Compound & Symmetry & System & Method & Remark & Result & measured \\
\hline
α-Si2W & - & -1.6% biaxial strain in the (001) plane & MACE-MPA-0 (machine-learned potential) & - & volume 13.2 Å³/atom & unstrained Si2W (I4/mmm): volume 13.48 Å³/atom (diffraction) \\
zinc-blende GaP & F-43m & - & GFN1-xTB (tight binding) & without LO-TO splitting & highest zone-center phonon 300 cm-1 & highest zone-centre phonon 367.3 cm⁻¹ (zinc blende, 300 K, Raman scattering) \\